With CHGNet 0.3.0 (machine-learned potential), we obtain for rhombohedral C3 N1 Ti4 in R-3m, No. 166 (-1.2% biaxial strain parallel to (0001)) a volume of 9.9 Å³ per atom.
Experiment gives AgInSe2 (I-42d) a volume of 27.27 Å³/atom (diffraction). With r2SCAN, we obtain for chalcopyrite AgInSe2 a volume of 28.1 Å³ per atom.